Calculated properties

Compound, Space group, System, Theory, Result, experiment
Dy4MgBi5, P-3m1, -, r²SCAN, calculated density 9.27 g/cc; energy relative to the most stable decomposition products 46 meV atom⁻¹; density of states at the Fermi energy 0.27 per eV per atom, -
LiAuF4, C2/m, -, HSE, E_form -1.78 eV/atom, -
CsKIBr, C2/m, -, GGA-PBE, net spin moment 0.00 μB/atom, -
LaCrSbO6, C2, "bands: pbesol, kelvin: 600", "PBEsol+DMFT on the frontier bands at 600 K, paramagnetic", PM-phase bandgap E_g with the frontier bands treated in DMFT 2.6 eV; long-lived local moment along one axis from paramagnetic DMFT on the frontier bands 2 μB, -
MgBeH4, Cmcm, -, HSE, calculated E_g (direct) 4.61 eV; calculated density 1.16 g/cc, -
TaCuAl, Cmcm, -, GGA-PBE, calculated density 10.28 g/cc; energy relative to the most stable decomposition products -50 meV atom⁻¹; cohesive energy E_c 5.31 eV/atom; density of states at the Fermi energy 0.46 per eV per atom, -
LiAlSi4O10 petalite, -, -, r²SCAN, calculated E_gap 6.06 eV, -
MgIn2Te4, I-42m, -, HSE, calculated E_g (direct) 1.40 eV, -
niccolite (NiAs), -, -, r2SCAN+rVV10, calculated density 7.95 g/cc; energy relative to the most stable decomposition products 6 meV atom⁻¹; cohesive energy E_c 4.30 eV/atom; density of states at the Fermi energy 0.46 per eV per atom, density 7.57 g/cm³ (hexagonal)
Sc3Hg4C, Immm, -, r²SCAN, "largest atom-resolved magnetic moment 0.17 μB; saturation magnetic polarisation J_s 0.07 T; absolute value of the spin polarization at E_F 14 %; lowest energy among non-FM spin configurations, referenced to FM 26 meV per magnetic atom", -
LiAuS, P42/ncm, -, GGA-PBE, atomic volume 19.2 A^3/atom, "LiAuS (Fddd): volume 18.69 Å³/atom (153 K, diffraction)"
SrVF6, R-3, -, r2SCAN+rVV10, atomic volume 12.2 A^3/atom, -
Li2Ni3CoO8, Cm, -, r2SCAN+U, calculated E_g (direct) 0.68 eV, -
Cs4NiO5, P-1, -, r2SCAN+U, calculated density 4.54 g/cc; energy relative to the most stable decomposition products 34 meV atom⁻¹, -
Fe(OH)Cl, Cmc21, -, r²SCAN, calculated density 3.45 g/cc; energy relative to the most stable decomposition products 56 meV atom⁻¹; cohesive energy E_c 3.91 eV/atom, -
Li11Fe2N7, C2, -, r²SCAN, E_form -0.45 eV/atom, -